Simulation summary

## tetragonal LiBGeO4 (I-4, No. 82), P = 3 GPa
PET-OMAD-S (machine-learned potential) results
volume: 9.7 Å³/atom
observed: LiBGeO4 (I-4) at ambient pressure: volume = 9.99 Å³/atom (diffraction)

## α-germanium telluride, -1% isotropic strain within the (0001) plane
DFT (r2SCAN) results
lattice constant a: 4.145 Å
lattice constant c: 11.17 Å
density: 6.003 g/cm³
mean distance to the nearest neighbour: 2.800 Å
shortest distance from Ge to its first shell of neighbours: 2.800 Å
longest distance from Ge to its first shell of neighbours: 3.297 Å
observed: unstrained GeTe (R3m): density = 6.2 g/cm³; unstrained GeTe (rhombohedral, R3m): a = 4.17, c = 10.71 Å

## trigonal VAlNAs (P3m1, No. 156)
MACE-MPA-0 (machine-learned potential) results
remark: doubtful: it relaxed to a cell whose proportions differ from the given one's by over 8%
volume: 15.5 Å³/atom

## trigonal IrCuAl3 (P3m1, No. 156)
DFT (r2SCAN) results
elastic constant C33: 329.7 GPa
elastic constant C44: 77.96 GPa
Drude plasma energy (mean over directions): 5.192 eV
Drude plasma energy (in the basal plane): 5.672 eV
Drude plasma energy (along c): 4.067 eV
resistivity times mean free path, ρλ (mean over directions): 16.78 10⁻¹⁶ Ω m²